As measured, Nb2O5 (C2/c) has a volume of 11.91 Å³/atom (diffraction). When B-niobium pentoxide is calculated with GGA-PBE, the V/N is 12.4 Å³ per atom. When rhombohedral CdZrO$_3$ (cadmium zirconate) (R3c, rhombohedral) (-3% uniaxial strain along [1-100]) is calculated with MACE-MPA-0 (machine-learned potential), the V/N is 13.4 Å³ per atom. We ran GGA-PBEsol on rhombohedral PbSnSbCl (R3m, rhombohedral) (+2% biaxial strain in the (0001) plane) and found that its V/N is 30.0 Å³ per atom. When hexagonal CoCu (P$\bar{6}$m2, hexagonal) (+2% uniaxial strain along [11-20]) is calculated with CHGNet 0.3.0 (machine-learned potential), the V/N is 11.5 Å³ per atom. We ran MACE-MPA-0 (machine-learned potential) on trigonal Cu$_2$CdSnO$_4$ (P$\bar{3}$m1, trigonal) (-0.5% biaxial strain in the (10-10) plane) and found that its V/N is 14.9 Å³ per atom. When rhombohedral ordered InP$_{0.5}$As$_{0.25}$Sb$_{0.25}$ (R3m, rhombohedral) (-0.8% biaxial strain in the (0001) plane) is calculated with PET-MAD-S 1.6 (machine-learned potential), the V/N is 28.2 Å³ per atom. We ran revPBE on hexagonal BiAs (bismuth arsenide) (P6$_3$mc, hexagonal) and found that its V/N is 36.6 Å³ per atom. When tetragonal SnMgS$_2$ (P4mm, tetragonal) (at 1 GPa) is calculated with rev-vdW-DF2, the V/N is 23.6 Å³ per atom.